First-principles data

Task: estimate the PET-OMat-S (machine-learned potential) result for ordered Hg0.5Cd0.5S0.5Se0.5 in #25 (remark: without LO-TO splitting).
Answer: ω_max(Γ) 232 1/cm

Q: What does optB88-vdW give for SnZnO2 in #99 (remark: doubtful: the cell is unstable against strain in DFT)?
A: The bulk modulus is 45 GPa.

Measurements on unstrained MgO (cubic, Fm-3m) find a static permittivity of 9.6.
Q: What does LDA give for MgO in Fm-3m (-2.4% uniaxial strain along [111], other dimensions held)?
A: The static dielectric constant κ is 8.8.

Task: estimate the MACE-MPA-0 (machine-learned potential) result for YLuSe2F2 in #166.
Answer: volume 21.4 Å3/atom

Q: What does PBEsol give for MoCrSi2 in P21 (-2.4% biaxial strain in the (001) plane, other dimensions held) (remark: doubtful)?
A: The net magnetization is 0.00 μB/atom.

Task: estimate the rev-vdW-DF2 result for Hf2ZrC3 in #69.
Answer: calculated electronic band gap 0.00 eV

Q: What does MS2 give for La2RuAlO6 in #87 (+1.5% isotropic strain within the (001) plane)?
A: The density of electronic states g(E) within roughly 0.2 eV on either side of the Fermi level is 0.296 states/eV per atom, the spin polarization near EF is -99.58 % and the maximum atom-resolved spin moment is 0.734 μ_B.

As measured, unstrained TiCo2Sn (Fm-3m) has a volume of 14.02 Å³/atom (diffraction).
Task: estimate the PBEsol result for Heusler TiCo2Sn (under uniaxial strain of +1% in the [110] direction).
Answer: volume 13.6 Å3/atom

Q: What does PBEsol give for Sc2In3AlN6 in #38 (under uniaxial strain of +1.5% in the [010] direction)?
A: The E(ε) − E(0) is 1.665 meV atom⁻¹ and the uniaxial stress (tension positive) is 3.146 GPa.

Q: What does PBE give for Li4CuCoO4 in P2/m?
A: The volume is 9.6 Å3/atom.

Task: estimate the LDA result for HFeSe2 in #58.
Answer: E_f -0.26 eV atom⁻¹

Q: What does LDA give for L12 Pt3Ag in Pm-3m (+1% biaxial strain in the (110) plane)?
A: The density of electronic states g(E) within roughly 0.2 eV on either side of the Fermi level is 0.866 states/eV per atom, the E(ε) − E(0) is 3.424 meV atom⁻¹ and the mean in-plane stress σ∥ (positive = tensile) is 3.748 GPa.